DFT results

| formula | symmetry | system | expt. | method | remark | result |
|---|---|---|---|---|---|---|
| rhombohedral ReSSe | R3m | - | - | rev-vdW-DF2 | doubtful | lattice constant c 19.52 Å |
| tetragonal Fe2PtNi9 | P4/mmm | - | - | EAM (force field) | without LO-TO splitting | top zone-centre optical mode 309 cm⁻¹ |
| Ba2BiSbO6 | Fm-3m | - | - | GGA-PBE | - | calculated minimum direct band gap 2.708 eV |
| MgLaLuO4 | I4mm | at 12 GPa | - | GGA-PBE | - | calculated E_gap 2.84 eV |
| cubic silver bromide (AgBr) | F-43m | - | AgBr (Fm-3m): highest zone-centre phonon 79 cm⁻¹ (290 K, far-infrared reflection) | PET-MAD-S 1.6 (machine-learned potential) | without LO-TO splitting | top zone-centre optical mode 106 cm⁻¹ |
| triclinic Al5GaAs4Sb2 | P1 | biaxial ε∥ = +1%, (100) plane | - | PBE0@PBE | - | calculated minimum direct band gap 2.124 eV |
| rhombohedral zinc tin nitride (ZnSnN2) | R3m | biaxial ε∥ = -2%, (0001) plane | - | r²SCAN | - | strain energy Es 11.94 meV atom⁻¹; average of the two in-plane principal stresses (tension taken as positive) -7.034 GPa |
| tetragonal TiNb3CN3 | P4/mmm | +2% (001) biaxial strain, out-of-plane dimension fixed | - | r²SCAN | doubtful | strain energy Es 17.91 meV atom⁻¹ |
| rhombohedral copper antimony ditelluride (CuSbTe2) | R-3m | - | - | GGA-PBEsol | - | density of states within about 0.2 eV of the Fermi energy 0.342 states/eV per atom; average vF 8.685 10⁵ m/s |
| Mo2SSe3 | - | 2D form | - | RPBE | doubtful | conduction band minimum below the vacuum level 3.54 eV |
| ZnInAlO4 | Imma | - | - | r²SCAN | doubtful | hole effective mass mh* harmonically averaged over directions 1.368 mₑ |
| Cd4ZnS5 | Imm2 | - | - | GGA-PBE | - | incompressibility 56 GPa |
| rhombohedral NaInF4 | R-3m | - | - | GGA-PBE | - | enthalpy of formation -2.56 eV per atom |
| trigonal InBN2 | P-3m1 | - | - | DFT-LDA | - | enthalpy of formation -0.14 eV per atom |
| rhombohedral Al2PAs | R3m | under an applied pressure of 6 GPa | - | GFN1-xTB (tight binding) | - | mean atomic volume 20.0 Å^3/atom |
| hexagonal TaNbC2 | P-6m2 | - | - | PET-OMat-S (machine-learned potential) | without LO-TO splitting | top zone-centre optical mode 705 cm⁻¹ |
| rhombohedral barium manganite (BaMnO3) | R3m | biaxial ε∥ = +4.5%, (0001) plane | unstrained BaMnO3 (hexagonal, P63/mmc): ordered moment 3 μB (for Mn, 1.8 K) | optB88-vdW | - | maximum site-projected spin moment 2.523 Bohr magnetons |
| HfNbTi2O8 | Pmmm | at 4 GPa | - | GGA-PBEsol | - | mean atomic volume 11.1 Å^3/atom |
| monoclinic Ni8GeSi3 | Pm | - | - | GGA-PBE | - | mean atomic volume 11.3 Å^3/atom |
| tetragonal RbMgScN2 | P-4m2 | - | - | GGA-PBE | - | hole effective mass mh* harmonically averaged over directions 1.566 mₑ; arithmetic mean of the Voigt and Reuss shear moduli 18.57 GPa; VRH Young's modulus 49.09 GPa; elastic tensor component C11 119.3 GPa; elastic tensor component C12 50.50 GPa |
| NaLiS2 | P63/mmc | -1.6% uniaxial strain along [1-100] | - | GGA-PBEsol | - | mean atomic volume 18.9 Å^3/atom |
| trigonal HgZnSe2 | P3m1 | - | - | DFT-LDA | - | mean atomic volume 24.8 Å^3/atom |
| monoclinic Zr2TaNbSi4 | P2/m | - | - | optB88-vdW | - | density of states within about 0.2 eV of the Fermi energy 0.598 states/eV per atom |
| ZnAl2Se4 | I-4 | -2% uniaxial strain along [001] | - | r²SCAN | - | hole effective mass mh* harmonically averaged over directions 0.467 mₑ; strain energy Es 1.306 meV atom⁻¹; uniaxial stress σ (positive in tension) -0.845 GPa |
| bcc lead | - | - | - | GGA-PBEsol | doubtful: the cell is unstable against strain in DFT | elastic tensor component C11 32.58 GPa; elastic tensor component C12 54.80 GPa; elastic tensor component C44 21.21 GPa |
| tetragonal LaYNi2S6 | P4/mmm | - | - | GGA-PBE | - | enthalpy of formation -0.94 eV per atom |
| wurtzite beryllium telluride | - | - | - | SCAN | - | mean atomic volume 22.4 Å^3/atom |
| trigonal Ti4CN3 | P-3m1 | - | - | GGA-PBEsol | - | crystallographic density Dx 5.301 g/cm3; mean distance to the closest neighbouring atom 2.103 Å; lattice parameter a 2.964 Å; lattice constant c 10.11 Å; mean bond length between the Ti site and its 6 nearest neighbours 2.128 Å |
| rutile platinum dioxide | P4_2/mnm | - | PtO2 (phase not stated): formation enthalpy -134 kJ/mol (298 K) | r²SCAN | - | enthalpy of formation -0.60 eV per atom |
| hexagonal Mo3InTe3 | P6_3/m | biaxial ε∥ = -3%, (0001) plane | unstrained Mo3InTe3 (P63/m): band gap 0 eV (a metal, no gap) | GGA-PBE | - | calculated E_gap 0.00 eV |
| monoclinic SnGeSe4 | P2/m | ε_[001] = +2%, uniaxial | - | PBE+D3(BJ) | - | mean atomic volume 23.9 Å^3/atom |
| trigonal HfSiC2 | P3m1 | - | - | PW91 | doubtful: it includes the strain energy of another functional's geometry | enthalpy of formation -0.15 eV per atom |